DFT results

HSE03 predicts that TaNi2B4 (space group Immm) (under 4.5 GPa pressure) has a calculated band gap of 0.00 eV.
r2SCAN gives BaSrY2O5 (space group P-1) ((001) in-plane biaxial strain of +1.5%) an energy relative to the unstrained cell of 3.351 meV/atom and a mean in-plane stress, positive in tension of 2.218 GPa.
TM predicts that Hf2Ti2Cr3N7 (space group R3m) (at 6 GPa) has a density of states within about 0.4 eV of the Fermi level of 0.276 states/eV per atom, a spin polarisation near the Fermi level of -40.05 % and a largest spin moment on one atom of 2.207 μB.
r2SCAN gives CuGa2AsSe2 (space group I-4m2) a lattice constant a of 3.966 Å, a lattice constant c of 16.92 Å, a density of 5.439 g/cm³ and a mean distance to the nearest neighbour of 2.420 Å.
rVV10 predicts that C8H22N2O20 (space group P-1) (under 1.5 GPa pressure) (remark: doubtful: the cell's symmetry or starting geometry may have kept it from a lower structure) has a lattice constant a of 5.840 Å, a lattice constant b of 7.042 Å, a lattice constant c of 10.30 Å, a density of 1.864 g/cm³, a mean distance to the nearest neighbour of 1.137 Å and a shortest distance from C to its first shell of neighbours of 1.243 Å. Measurements on C8H22N2O20 (P-1) find a = 6.237, b = 7.194, c = 10.475 Å (single crystal, 100 K, single-crystal X-ray diffraction, on the paper's own axes).
vdW-DF-cx predicts that PbCuO2 (space group Cmmm) has a density of states within about 0.2 eV of the Fermi level of 0.411 states/eV per atom.
r2SCAN predicts that Hf6WSi (space group Pm-3) has a lattice constant a of 5.415 Å, a density of 13.42 g/cm³ and a mean distance to the nearest neighbour of 2.774 Å.
r2SCAN predicts that Pd2AgCu3 (space group Fddd) has a density of states within about 0.4 eV of the Fermi level of 0.337 states/eV per atom, a shear modulus (Hill average) of 35.05 GPa, a Young's modulus (Hill average) of 97.87 GPa, an energy relative to the I4/mmm structure of 30.43 meV/atom, a Poisson's ratio (Hill average) of 0.396 and a longitudinal speed of sound in a polycrystal of 4.431 km/s.